Calculated properties

At the revPBE+D3(BJ) level, Mg6SeTe5 in No. 156 (under +5.4% shear between [1-100] and [0001]) shows a calculated direct gap Eg,dir of 2.105 eV.
At the DFT-PBEsol level, β-Cu2P2O7 in C2/m (+1% biaxial strain in the (100) plane) (remark: not the ground state) shows a net magnetic moment μ of 0.2 μ_B/atom.
At the DFT-PBEsol level, PbSiGe2 in No. 160 shows a density ρ of 6.065 g/cm³, a mean nearest-neighbor separation of 2.485 Å, a cell parameter a of 4.167 Å, a lattice constant c of 20.78 Å and an average distance from the Pb site to its 4 nearest neighbors of 2.667 Å.
At the DFT (LDA) level, manganese(II) selenide in No. 166 shows a maximum spin magnetic moment on a single atom of 3.979 μB.
At the DFT-PBEsol level, L12 Ag3In shows a lowest zone-center optical phonon frequency (negative if imaginary) of 97.56 cm-1.
According to MACE-MPA-0 (machine-learned potential), HfTa2NbO8 in No. 44 (-1% [010] uniaxial strain) has a total energy per atom referenced to zero strain of 1.127 meV per atom and a uniaxial normal stress (compression negative) of -2.900 GPa.
According to hybrid DFT (HSE06), chromium diselenide in No. 164 has a maximum spin magnetic moment on a single atom of 2.937 μB.
At the DFT-PBE level, ScInAl2O6 in No. 164 shows a lowest zone-center optical phonon frequency (negative if imaginary) of 107.9 cm-1, an orientationally averaged electronic relative permittivity εr,∞ of 4.018, a long-wavelength refractive index n∞ averaged over polarisation directions of 2.004 and an optical anisotropy Δn (ne − no) of -0.067.
At the MACE-MPA-0 (machine-learned potential) level, AgMgAsS3 in Cc shows a lowest zone-center optical phonon frequency (negative if imaginary) of 42.89 cm-1.
According to EAM (force field), Mo6Cu7 in R-3m (+2% biaxial strain in the (0001) plane) has a V/N of 14 Å3/atom.
According to DFT-PBE, BaCaTi2O6 in Imm2 (-2% uniaxial strain along [100]) (remark: doubtful) has a distance from Ti to its farthest first-shell neighbor of 2.164 Å.
At the MACE-MPA-0 (machine-learned potential) level, MoVB2 in No. 109 shows an elastic stiffness constant C44 of 192.3 GPa.
At the MACE-MPA-0 (machine-learned potential) level, Zn4HfSiO8 in No. 82 shows an isotropic shear modulus μ (Hill approximation) of 27.61 GPa, a polycrystalline Young's modulus (Hill) of 76.01 GPa, an elastic stiffness constant C11 of 119.9 GPa, an elastic stiffness constant C12 of 94.05 GPa, an elastic stiffness constant C13 of 90.42 GPa and an elastic stiffness constant C33 of 134.4 GPa.
At the DFT-PBE level, R8 germanium shows a density of states within about 0.2 eV of the Fermi energy of 0.141 states/eV per atom, an isotropic shear modulus μ (Hill approximation) of 39.39 GPa, a polycrystalline Young's modulus (Hill) of 95.56 GPa, an energy difference ΔE with respect to the P43212 phase of -0.52 meV per atom, a polycrystalline Poisson's ratio ν (Hill average) of 0.213 and an estimated Vickers hardness (empirical correlation) of 5.948 GPa. In experiments on Ge (Fd-3m), the shear modulus is 54.5 GPa (isotropic aggregate from single-crystal elastic constants), the Young's modulus is 132 GPa and the Poisson's ratio is 0.26 (296 K). In experiments on Ge (diamond, Fd-3m), the Knoop hardness is 800 kgf/mm² (298 K).
At the DFT-PBEsol level, Pt3NiAl4 in No. 146 ((0001) plane strained biaxially by +1%) shows a lowest zone-center optical phonon frequency (negative if imaginary) of 92.84 cm-1.
At the PBE+D3(BJ) level, ordered In0.5Ga0.5Se in No. 187 shows a calculated direct gap Eg,dir of 0.470 eV.
According to DFT-PBE, TmSc2CoGe3 in No. 12 has an E_form of -0.8 eV per atom.
At the PBEsol+D3(BJ) level, ZnSiPAs in No. 156 shows a calculated band gap of 0.0 eV.
According to PBE+D3(BJ), ScInTe3 in No. 156 (remark: doubtful: the gap is so narrow that the bands may be inverted) has an average electron effective mass of 0.44 m_0.
According to DFT (LDA), ordered PbSe0.5Te0.5 in No. 166 has a calculated direct gap Eg,dir of 0.388 eV. In the lab, PbSe0.5Te0.5 (alloy, Fm-3m) shows a band gap of 0.3 eV (300 K, optical gap).
According to HSE06@PBE, InGaAl2Se6 in No. 8 ((001) plane strained biaxially by +1.2%) has a calculated band gap of 2.1 eV.
According to DFT (LDA), TiNbCo4Al2 in No. 25 has a density of states within about 0.2 eV of the Fermi energy of 0.924 states/eV per atom.
According to GW (G0W0@PBE), ordered Si0.625Ge0.375 in No. 215 (under 2 GPa pressure) has a calculated direct gap Eg,dir of 0.883 eV.
According to DFT-PBEsol, HfZrNb2N4 in No. 10 has a min. Hf–1NN distance of 2.208 Å and a distance from Hf to its farthest first-shell neighbor of 2.208 Å.